## MoMn2Si [C2/m]
r²SCAN results
volume: 11.9 Å³ per atom

## Li4Zn2SiGeS8 [C2]
GGA-PBEsol results
volume: 19.4 Å³ per atom

## Ba2SrBi2 [P-3m1]
r²SCAN results
volume: 45.3 Å³ per atom

## KVCl6 [F-43m]
r²SCAN results
volume: 28.5 Å³ per atom

## ordered In0.5Al0.5Cl3 [C2]
MACE-MPA-0+D3(BJ) (machine-learned potential) results
volume: 25.0 Å³ per atom

## ordered LaAl0.75Ga0.25O3 [P-1]
MACE-MPA-0 (machine-learned potential) results
volume: 11.4 Å³ per atom

## La2Zn3Al6 [P-62m]
r²SCAN results
volume: 20.2 Å³ per atom

## Sc2MoO6 [P42/mnm]
r²SCAN+D3(BJ)-ATM results
volume: 11.6 Å³ per atom

## Nb3Ru [Cmcm]
r²SCAN results
volume: 16.7 Å³ per atom

## ordered In0.25Ga0.75Sb0.25As0.75 [Pmm2]
HSE results
remark: doubtful: two programs disagree under PBEsol
volume: 25.7 Å³ per atom

## Mg3Cd3SSe5 [Cm]
r²SCAN results
volume: 26.9 Å³ per atom

## PtSn4 [P4/nbm]
PET-OMAD-S (machine-learned potential) results
volume: 23.3 Å³ per atom
experiment: PtSn4 (Ccce): volume = 23.39 Å³/atom (diffraction)

## FeCo2Ni5 [Cmmm]
HSE results
volume: 11.3 Å³ per atom

## TaNb2MoAs8 [Pm]
r²SCAN results
volume: 17.9 Å³ per atom

## MgLa2 [P4/mmm]
GGA-PBEsol results
volume: 31.3 Å³ per atom

## ordered Cd0.2Hg0.8Se0.3S0.1Te0.6 [Pm]
Stillinger-Weber (force field) results
volume: 31.1 Å³ per atom